Calculated properties

At the PBEsol+SOC level, PuAsTe in No. 129 shows an electronic DOS in a window of about ±0.2 eV centered on the Fermi energy of 2.102 states/eV per atom, a maximum site-projected spin moment of 4.472 μ_B and a maximum absolute local orbital moment of 2.563 μ_B.

At the MACE-MPA-0 (machine-learned potential) level, Nb3TaMo4 in No. 123 shows an elastic tensor component C44 of 41.83 GPa, an isotropic Poisson ratio (VRH) of 0.370, an isotropic aggregate V_P of 5.878 km s⁻¹, an aggregate shear-wave velocity V_S of 2.669 km s⁻¹ and a Debye temperature (elastic) of 348.9 K.

At the r2SCAN meta-GGA level, In4GaAs5 in No. 82 (remark: doubtful: the gap is so narrow that the bands may be inverted) shows a hole conductivity effective mass (directional harmonic mean) of 0.042 m_0.

When SrCl2 (Fm-3m) is measured, the band gap is 7.5 eV (Cl K and L2). According to GW (G0W0@PBE), fluorite-type strontium chloride in No. 225 has a computed direct gap E_g,dir of 8.037 eV.

According to DFT-LDA, FeGa in Pm-3m has an electronic DOS in a window of about ±0.2 eV centered on the Fermi energy of 1.129 states/eV per atom, an average band velocity magnitude at E_F of 2.868 10⁵ m/s, a DOS spin polarization near E_F of -70.82 % and a maximum site-projected spin moment of 0.642 μ_B.

According to DFT (PBEsol), CdMnOS in No. 59 (moments aligned ↑↑↓↓) has a computed energy gap of 0.00 eV.

At the HISS level, FePt2Ni in P4/mmm (-0.75% biaxial strain in the (001) plane) shows a magnetization M of 1.42 μB per atom.

According to DFT (PBEsol), MnRhIr6 in No. 69 (remark: doubtful) has an electronic DOS in a window of about ±0.2 eV centered on the Fermi energy of 1.019 states/eV per atom.

According to HSE06 hybrid DFT, NbMoInC in P-3m1 has a computed energy gap of 0.00 eV.

At the PET-OMAD-S (machine-learned potential) level, Hg4ZnSeTe4 in No. 119 (remark: without LO-TO splitting) shows a highest phonon wavenumber at q = 0 (without LO–TO splitting) of 177 cm-1.

According to DFT (PBEsol), Bi3Sb2Se2 in No. 12 has a heat of formation of -0.09 eV per atom.

According to optB88-vdW, SrPdAuAsSb in No. 129 has a volume of 23.5 Å³ per atom.

According to HSE06 hybrid DFT, Ba6SSe3Te2 in No. 12 ((100)-plane biaxial strain: -2.4%) has a computed direct gap E_g,dir of 2.444 eV, an E(ε) − E(0) of 13.23 meV/atom and a ⟨σ_∥⟩ (tension positive) of -2.562 GPa.

According to DFT-LDA, SiH4 in I-43m has a computed energy gap of 5.54 eV.

According to DFT (PBEsol), CaWO4 in I41/a has an average electron effective mass of 3.43 m_0.

At the HSE06 hybrid DFT level, Rb2CdGeSe4 in I-4 shows a volume of 33.0 Å³ per atom.

At the HSE06+BSE level, cubic perovskite potassium niobium oxide (+0.5% [001] uniaxial strain) shows a median optical transition energy E_med of 5.239 eV.

According to r2SCAN meta-GGA, IrNiSi4 in No. 166 (+1.6% [0001] uniaxial strain) has an electronic DOS in a window of about ±0.2 eV centered on the Fermi energy of 0.185 states/eV per atom.

According to r2SCAN meta-GGA, tungsten trisulphide in No. 113 has a computed energy gap of 0.00 eV.

Experimentally, TlInS2 (P63/mmc) has a volume of 23.63 Å³/atom (diffraction). According to r2SCAN meta-GGA, TlSe-type thallium indium disulfide has a volume of 26.1 Å³ per atom.

According to r2SCAN meta-GGA, Zr4AuCu in No. 97 has a ρ of 8.588 g/cm3, an average nearest-neighbor distance of 2.792 Å, a unit-cell parameter a of 6.809 Å, a c of 5.217 Å and an average distance from the Au site to its 10 nearest neighbors of 2.829 Å.

At the PBEsol+DMFT level, FeCo8 in No. 139 shows a largest long-lived d-shell local moment in the paramagnetic state of 1.689 μ_B, a max. instantaneous d moment of 2.342 μ_B and a quasiparticle mass renormalization of 2.306.

At the HSE12s level, MnFe2CoNi in No. 42 (-1% [010] uniaxial strain) shows a computed energy gap of 0.00 eV.

According to MGGAC, W2Ir4CuNi in P4/nmm has an electronic DOS in a window of about ±0.4 eV centered on the Fermi energy of 0.597 states/eV per atom.